DFT results

At the r2SCAN level, Sr2RhRuO6 (R-3, rhombohedral) shows a volume of 12 Å³ per atom.
Experimentally, Na3Mn(CO3)(PO4) (P21/m) has a volume of 12.01 Å³/atom (300 K, diffraction). According to r²SCAN+U, sidorenkite (Na3Mn(CO3)(PO4)) has a volume of 12 Å³ per atom.
Measurements on La3NbO7 (Cmcm) find a volume of 15.01 Å³/atom (diffraction). At the r2SCAN level, La3NbO7 (C2221) shows a volume of 15 Å³ per atom.
At the r²SCAN+U+rVV10 level, MnAlBr5 (C2/c, monoclinic) shows a volume of 31 Å³ per atom.
In experiments on Al2Ti7O15 (C2/m), the volume is 10.13 Å³/atom (diffraction). At the r²SCAN+U level, Al2Ti7O15 (C2/m, monoclinic) shows a volume of 11 Å³ per atom.
Measurements on V2O5 (Pmmn) find a volume of 12.80 Å³/atom (292 K, diffraction). According to r2SCAN, V2O5 (Cc, monoclinic) has a volume of 13 Å³ per atom.
At the r2SCAN level, EuAl3(BO3)4 (C2, monoclinic) shows a volume of 9 Å³ per atom.
When Tl3BS3 (P21/m) is measured, the volume is 24.98 Å³/atom (diffraction). At the r2SCAN level, Tl3BS3 (P21/m, monoclinic) shows a volume of 26 Å³ per atom.
At the r²SCAN+U level, KMnCl3 (P4/mbm, tetragonal) shows a volume of 25 Å³ per atom.
In the lab, PrBi2O4I (P4/mmm) shows a volume of 18.94 Å³/atom (diffraction). According to r2SCAN, PrBi2O4I (P4/mmm, tetragonal) has a volume of 19 Å³ per atom.
At the r²SCAN+U level, KFe3(SO4)2(OH)6 (R-3m, rhombohedral) shows a volume of 10 Å³ per atom.
According to r²SCAN+rVV10, KInO (C2/m, monoclinic) has a volume of 22 Å³ per atom.
According to r²SCAN+U, Ba2V2O5 (P4/mmm, tetragonal) has a volume of 14 Å³ per atom.
At the r2SCAN level, Ag2PdF4 (I4/mmm, tetragonal) shows a volume of 15 Å³ per atom.
According to r²SCAN+rVV10, TiSnO3 (P21/m, monoclinic) has a volume of 14 Å³ per atom.
At the r2SCAN level, Ba7Nb(BO3)6 (R-3, rhombohedral) shows a volume of 15 Å³ per atom.
When Tl2CdGeTe4 (I-42m) is measured, the volume is 31.08 Å³/atom (175 K, diffraction). At the r²SCAN+rVV10 level, Tl2CdGeTe4 (I-42m) shows a volume of 32 Å³ per atom.
According to r²SCAN+rVV10, BiIn2S4 (Imma, orthorhombic) has a volume of 26 Å³ per atom.
At the r2SCAN level, Ba2SrSi6O12N2 (P-3) shows a volume of 14 Å³ per atom.
Measurements on Ag3AuTe2 (I4132) find a volume of 23.30 Å³/atom (diffraction). According to r2SCAN, Ag3AuTe2 (I4132) has a volume of 24 Å³ per atom.
According to r2SCAN, γ-SrRh2As2 has a volume of 20 Å³ per atom.
As measured, LiAgV2O4F4 (P2/c) has a volume of 11.51 Å³/atom (100 K, diffraction). At the r2SCAN level, LiAgV2O4F4 (P2/c) shows a volume of 11 Å³ per atom.
As measured, La2(CN2)NCl (Cmmm) has a volume of 18.23 Å³/atom (293 K, diffraction). At the r2SCAN level, La2(CN2)NCl (Cmmm, orthorhombic) shows a volume of 18 Å³ per atom.
When SrGe(PO4)2 (C2/c) is measured, the volume is 12.17 Å³/atom (293 K, diffraction). According to r2SCAN, α-SrGe(PO4)2 has a volume of 12 Å³ per atom.